Crystal	Space group	Case	Method	Remark	Electron affinity (EA) [eV]	experiment
WMoS2Se2	Cm	nanosheet, 2 monolayers	HSE06@PBE	doubtful	3.2	-
brookite TiO2(010) surface	Pbca	9.2 Å thick film	PBEsol+U	-	4.9	TiO2 (rutile, P42/mnm): electron affinity 4 eV (single crystal, derived from Au barrier height, assuming effective mass 9 m0, Au Schottky barrier)
Ga3AlN3P	Cm	(010) surface, 6.7 Å film	r2SCAN+rVV10	-	3.6	-
Zn4S3Se(010) surface	Cm	3.9 Å thick film	DFT-PBE	-	3.4	-
alpha-GeSe	Pnma	nanosheet, 4 monolayers	SCAN	-	3.7	GeSe (Pnma): electron affinity 4.27 eV (ionisation energy less the band gap)
Hg2Sb2Se5S	-	nanosheet	DFT-PBEsol	doubtful	4.9	-
2H-WS2	-	nanosheet, 1 layer thick	DFT (LDA)	-	4.1	WS2 (R3m): electron affinity 3.62 eV (film, 1 layer, inverse photoemission with UPS)
CdZnTe2	I-42d	(110) surface, 11.1 Å film	DFT-PBEsol	-	3.7	-